| formula | space group | case | theory | remark | result | experiment |
|---|---|---|---|---|---|---|
| MgPb3S4 | C2/m | - | DFT (PBEsol) | - | a 13.44 angstrom; b-axis lattice constant 4.042 angstrom; c 7.107 angstrom; mass per unit volume 6.780 g/cm^3; average nearest-neighbor distance 2.738 angstrom; conventional unit cell angle β 100.8 ° | - |
| CuSc$_{2}$O | R3m | biaxially strained by -1.5% in the (0001) plane | r2SCAN meta-GGA | - | a 3.120 angstrom; c 20.34 angstrom; mass per unit volume 4.926 g/cm^3; average nearest-neighbor distance 2.356 angstrom; minimum first-shell coordination distance d$_{min}$ of Sc 2.214 angstrom; maximum first-shell bond length around scandium 2.288 angstrom | - |
| RuPt | P4/mmm | - | r2SCAN meta-GGA | - | a 2.715 angstrom; c 3.893 angstrom; mass per unit volume 17.13 g/cm^3; average nearest-neighbor distance 2.715 angstrom | - |
| Mn$_{3}$FeNi$_{2}$ | P4/mmm | biaxially strained by -1.5% in the (110) plane | r2SCAN meta-GGA | - | a 2.894 angstrom; c 8.614 angstrom; mass per unit volume 7.783 g/cm^3; average nearest-neighbor distance 2.465 angstrom; minimum first-shell coordination distance d$_{min}$ of Ni 2.452 angstrom; maximum first-shell bond length around nickel 2.907 angstrom | - |
| AgCuMgSnTe4 | I-4 | -1% uniaxial strain along [001] | r2SCAN meta-GGA | - | a 6.390 angstrom; c 12.41 angstrom; mass per unit volume 5.407 g/cm^3; average nearest-neighbor distance 2.658 angstrom; minimum first-shell coordination distance d$_{min}$ of Te 2.572 angstrom; maximum first-shell bond length around tellurium 2.821 angstrom | - |
| MgHg$_{6}$Se$_{5}$Te$_{2}$ | R3m | biaxially strained by -1.6% in the (0001) plane | r2SCAN meta-GGA | - | a 4.371 angstrom; c 76.94 angstrom; mass per unit volume 7.348 g/cm^3; average nearest-neighbor distance 2.677 angstrom; minimum first-shell coordination distance d$_{min}$ of Mg 2.563 angstrom; maximum first-shell bond length around magnesium 2.737 angstrom | - |
| orthorhombic WP | - | - | r2SCAN meta-GGA | - | a 5.737 angstrom; b-axis lattice constant 3.267 angstrom; c 6.207 angstrom; mass per unit volume 12.27 g/cm^3; average nearest-neighbor distance 2.461 angstrom; minimum first-shell coordination distance d$_{min}$ of P 2.461 angstrom | a = 5.722, b = 3.243, c = 6.211 Å (MnP-type orthorhombic, 300 K, Pnma setting, powder X-ray diffraction, on the paper's own axes), density 12.06 g/cm³ (MnP type, direct density measurement) |
| Cs$_{2}$SICl$_{3}$Br$_{2}$ | Fmm2 | - | r2SCAN meta-GGA | - | a 10.83 angstrom; b-axis lattice constant 10.98 angstrom; c 10.42 angstrom; mass per unit volume 3.702 g/cm^3; average nearest-neighbor distance 2.745 angstrom | - |
| ordered Rb$_{0.5}$K$_{0.5}$AgSe | P$\bar{3}$m1 | - | r2SCAN meta-GGA | - | a 4.550 angstrom; c 9.529 angstrom; mass per unit volume 4.843 g/cm^3; average nearest-neighbor distance 2.932 angstrom | - |
| Ga2Al4N3P3 | Cm | - | HSE06 hybrid DFT | - | a 18.14 angstrom; b-axis lattice constant 3.489 angstrom; c 5.698 angstrom; mass per unit volume 3.522 g/cm^3; average nearest-neighbor distance 2.024 angstrom; conventional unit cell angle β 90.22 ° | - |
| InSn | Fddd | - | DFT (PBEsol) | doubtful: the k-mesh, or the interpolation on it, may be too coarse | a 6.909 angstrom; b-axis lattice constant 6.911 angstrom; c 8.746 angstrom | - |
| TiRuAl$_{2}$ | F$\bar{4}$3m | pressurized to 12 GPa | r2SCAN meta-GGA | - | a 5.995 angstrom; mass per unit volume 6.253 g/cm^3; average nearest-neighbor distance 2.596 angstrom; minimum first-shell coordination distance d$_{min}$ of Ru 2.596 angstrom; maximum first-shell bond length around ruthenium 2.596 angstrom; volumetric strain -5.866 % | - |
| La3Zn2Ga | P4/mmm | - | r2SCAN meta-GGA | - | a 3.737 angstrom; c 11.43 angstrom; mass per unit volume 6.417 g/cm^3; average nearest-neighbor distance 3.243 angstrom; minimum first-shell coordination distance d$_{min}$ of La 3.229 angstrom; maximum first-shell bond length around lanthanum 3.289 angstrom | - |
| ordered Sc$_{0.5}$In$_{0.25}$Ga$_{0.25}$N | Cmmm | biaxially strained by +1.2% in the (100) plane | r2SCAN meta-GGA | - | a 6.303 angstrom; b-axis lattice constant 9.195 angstrom; c 3.188 angstrom; mass per unit volume 5.941 g/cm^3; average nearest-neighbor distance 2.211 angstrom; minimum first-shell coordination distance d$_{min}$ of Sc 2.241 angstrom | - |
| Ba$_{2}$AuP | Fm$\bar{3}$m | - | r2SCAN meta-GGA | - | a 7.882 angstrom; mass per unit volume 6.819 g/cm^3; average nearest-neighbor distance 3.413 angstrom; minimum first-shell coordination distance d$_{min}$ of Ba 3.413 angstrom; maximum first-shell bond length around barium 3.413 angstrom | - |
| Sc$_{6}$InN$_{7}$ | I4/mmm | - | HSE06 hybrid DFT | - | a 3.188 angstrom; c 31.66 angstrom; mass per unit volume 4.982 g/cm^3; average nearest-neighbor distance 2.234 angstrom | - |